Task: estimate the DFT-r2SCAN result for ordered Ta5Ge1.5Si1.5 (Fmm2, #42) (uniaxial strain ε = +2% along [100]).
Answer: volume 16.3 Å³ per atom

Q: What does PET-OMAD-S (machine-learned potential) give for TlCl (Fm-3m, #225)?
A: The longitudinal acoustic velocity (polycrystalline average) is 2.214 km s⁻¹, the polycrystalline shear wave velocity is 0.986 km s⁻¹ and the elastic-constant Debye temperature T_D is 104.6 K.
Experiment gives TlCl (CsCl type, Pm-3m) a transverse speed of sound of 1.147 km/s (300 K, Hill average from single-crystal constants, ultrasonic pulse). Experiment gives TlCl (Pm-3m) a longitudinal speed of sound of 2.26 km/s (298 K) and a Debye temperature of 125 K (from elastic constants).

Q: What does MACE-MPA-0 (machine-learned potential) give for CaLaAlO4 (I4mm, #107)?
A: The volume is 12.3 Å³ per atom.

Q: What does DFT-r2SCAN give for a two-dimensional crystal of CuTe?
A: The work function φ is 4.65 eV.

Task: estimate the DFT-PBE result for ordered Ga0.25Sc0.75N (P-43m, #215).
Answer: theoretical E_gap 1.94 eV

Task: estimate the DFT-r2SCAN result for KBiTi2O6 (Fm-3m, #225).
Answer: ΔE_f -2.56 eV per atom

Task: estimate the DFT-PBE result for cubic BaZrO3 (Pm-3m, #221).
Answer: mass per unit volume 6.079 g cm⁻³, average nearest-neighbor distance ⟨d_NN⟩ 2.289 Å, cell parameter a 4.227 Å and mean bond length between the Zr site and its 6 nearest neighbours 2.114 Å
In the lab, it shows a density of 6.232 g/cm³ (perovskite type, X-ray cell volume) and a = 4.193 Å (cubic perovskite).

Q: What does PBE+D4 give for GaS (P6_3mc, #186) (remark: doubtful: it includes the strain energy of another functional's geometry)?
A: The ΔE_f is -0.76 eV per atom.
When GaS (P63/mmc) is measured, the formation enthalpy is -46.4 kcal/mol, or -1.01 eV/atom (298 K, combustion calorimetry).

Q: What does SevenNet-0 (machine-learned potential) give for SnGeO4 (P21212)?
A: The ΔE_f is -1.61 eV per atom.

Q: What does DFT-PBEsol give for layered perovskite Li2La2Ti3O10 (ε_biax = +2% in the (110) plane, all other strains zero)?
A: The theoretical E_gap is 2.05 eV.
As measured, unstrained Li2La2Ti3O10 (I4/mmm) has a band gap of 3.64 eV (powder).

Q: What does DFT-HSE06 give for Ga5Al3P4As4 (Cm)?
A: The theoretical direct band gap is 2.338 eV.

Q: What does DFT-PBE give for B2NP (P3m1, #156) (remark: without LO-TO splitting)?
A: The maximum zone-center phonon frequency (no LO-TO splitting) is 954 1/cm.

Task: estimate the DFT-PBE result for GdMn2Ge2 (I4/mmm, #139).
Answer: volume 17.1 Å³ per atom

Task: estimate the HSE06@PBE result for ordered InGa0.5Al0.5O3 (P-6m2, #187) (+2.25% strain along the [0001] axis, no transverse cell relaxation).
Answer: theoretical direct band gap 3.561 eV

Q: What does vdW-DF2 give for Hf2ZrSiO8 (Pmm2, #25) (remark: doubtful: it includes the strain energy of another functional's geometry)?
A: The ΔE_f is -3.27 eV per atom.

Q: What does DFT-PBE give for austenite (Fe) (remark: not the ground state)?
A: The volume is 10.7 Å³ per atom.
As measured, it has a volume of 11.89 Å³/atom (diffraction).